When Cd5Sn3 (P4/mmm) is calculated with DFT (PBEsol), the ΔEf is 0.03 eV atom⁻¹.
We ran DFT (PBEsol) on CoAg2Al2 (R3m) (ferromagnetic order) and found that its lattice constant a is 2.814 Å, its lattice parameter c is 32.26 Å, its theoretical density is 7.400 g/cc and its nearest-neighbor distance averaged over all atoms is 2.614 Å.
When IrSbTe (P213) (+2% (111) biaxial strain) is calculated with DFT (r2SCAN), the theoretical direct band gap is 1.157 eV.
We ran vdW-DF-cx on Mg2HfAu2Ga2 (R-3m) and found that its density of states within about 0.2 eV of the Fermi energy is 0.380 states/eV per atom.
We ran r2SCAN+D3(BJ) on C4H7BrINS2 (Cc) (at 12 GPa) (remark: without LO-TO splitting) and found that its highest Γ-point phonon frequency is 3261 cm⁻¹.
When Cr3Sn (Pm-3n) is calculated with DFT (PBEsol), the volume is 13.2 Å³/atom.
We ran DFT (r2SCAN) on Nb3Ru4Zn (R-3m) and found that its theoretical energy band gap is 0.00 eV.
When La2MnFe3As4 (P-4m2) is calculated with DFT (PBEsol) (remark: not the ground state), the volume is 16.8 Å³/atom.
When WCu2Al (P4/mmm) is calculated with PET-OMat-S (machine-learned potential), the second-order elastic constant C44 is 137.4 GPa, the Poisson's ratio (Voigt–Reuss–Hill average) is 0.293, the aggregate compressional wave velocity VP is 5.187 km s⁻¹, the transverse elastic wave velocity in the polycrystal is 2.807 km s⁻¹ and the Debye temperature from elastic constants is 392.9 K.
We ran MS-PBEl on MnFePtPd (Imm2) (in the MnFePtNi lattice) and found that its density of states within about 0.4 eV of the Fermi energy is 0.840 states/eV per atom and its maximum atom-resolved spin moment is 3.341 μB.
We ran DFT (PBEsol) on In3Y4Fe2 (P2/m) and found that its net magnetization is 0.28 μ_B/atom.
When LiMnIrO6 (P-31c) is calculated with DFT (PBEsol) (remark: doubtful), the volume is 10.5 Å³/atom.
We ran rVV10 on C6H6BrN (P21/m) (remark: without LO-TO splitting) and found that its highest Γ-point phonon frequency is 3127 cm⁻¹.
We ran EAM (force field) on TiFe3Al2 (P4/mmm) and found that its second-order elastic constant C44 is 65.11 GPa, its Poisson's ratio (Voigt–Reuss–Hill average) is 0.320, its aggregate compressional wave velocity VP is 4.976 km s⁻¹, its transverse elastic wave velocity in the polycrystal is 2.562 km s⁻¹ and its Debye temperature from elastic constants is 356.6 K.
When Ba4PbSeI2 (P2/m) (-3% (001) biaxial strain) is calculated with DFT (PBEsol), the reflectance at 589 nm is 23.45 %, the 589 nm refractive index is 2.318, the extinction coefficient at 589 nm is 1.050, the 193 nm refractive index is 1.604 and the extinction coefficient at 193 nm is 1.511.
When RbCdInI4Br2 (C2) (+1.5% (001) biaxial strain) is calculated with PET-MAD-S 1.6 (machine-learned potential), the volume is 42.7 Å³/atom.
We ran SevenNet-l3i5 (machine-learned potential) on Nb2Pd4InGa (Pmmm) and found that its incompressibility is 157 GPa.
When MgNiGaO4 (Imma) (+1% (100) biaxial strain) is calculated with DFT (r2SCAN), the volume is 10.0 Å³/atom.
We ran rVV10 on C8H22N2O20 (P-1) and found that its lattice constant a is 6.205 Å, its unit-cell parameter b is 7.194 Å, its lattice parameter c is 10.46 Å, its theoretical density is 1.702 g/cc, its nearest-neighbor distance averaged over all atoms is 1.110 Å and its minimum distance from C to its nearest neighbors is 1.237 Å. Measurements on C8H22N2O20 (P-1) find a = 6.237, b = 7.194, c = 10.475 Å (single crystal, 100 K, single-crystal X-ray diffraction, on the paper's own axes).
When Ge2SeTe (Cm) is calculated with LAK (remark: doubtful: it includes the strain energy of another functional's geometry), the ΔEf is 0.00 eV atom⁻¹.
When Ca2NiO3Br (P4/nmm) is calculated with MN15-L, the theoretical energy band gap is 0.00 eV.
When TaNb7 (Immm) is calculated with HISS, the density of states within about 0.2 eV of the Fermi energy is 1.177 states/eV per atom.
We ran evGW0@r2SCAN on ZnSe (I-43m) and found that its theoretical direct band gap is 3.257 eV and its median optical excitation energy is 6.966 eV. Experimentally, ZnSe (F-43m) has a band gap of 2.6 eV (0 K).
We ran EAM (force field) on Ag5Cu3 (Amm2) and found that its arithmetic mean of the Voigt and Reuss shear moduli is 30.03 GPa, its VRH-averaged elastic modulus E is 82.84 GPa, its Poisson's ratio (Voigt–Reuss–Hill average) is 0.379, its aggregate compressional wave velocity VP is 3.969 km s⁻¹, its transverse elastic wave velocity in the polycrystal is 1.750 km s⁻¹ and its Debye temperature from elastic constants is 236.2 K.
We ran GFN1-xTB (tight binding) on Ga3AlNAs3 (P3m1) and found that its incompressibility is 66 GPa.
When Co3CuNi4 (Cm) (+1.5% (001) biaxial strain) is calculated with DFT (r2SCAN), the maximum distance from Co to its first-shell neighbors is 2.540 Å and the (001) out-of-plane strain is -0.967 %.
We ran PET-OMat-S (machine-learned potential) on Fe4Rh (I4/m) and found that its incompressibility is 154 GPa.
We ran HISS on He (Fm-3m) and found that its theoretical energy band gap is 21.73 eV.
We ran hybrid DFT (HSE06) on SnSi4CGe4 (I-4m2) (shear strain of +6.75% between the [110] and [001] directions) and found that its theoretical energy band gap is 0.00 eV.
We ran PET-OMat-S (machine-learned potential) on NiCuAl4 (P3m1) (-3% (10-10) biaxial strain) and found that its volume is 13.8 Å³/atom.
We ran hybrid DFT (HSE06) on TaCo4Al5 (P4/mmm) (+0.5% (001) biaxial strain) and found that its theoretical energy band gap is 0.00 eV.
We ran PET-OMAD-S (machine-learned potential) on LuZnSn2 (P4/nmm) and found that its incompressibility is 74 GPa.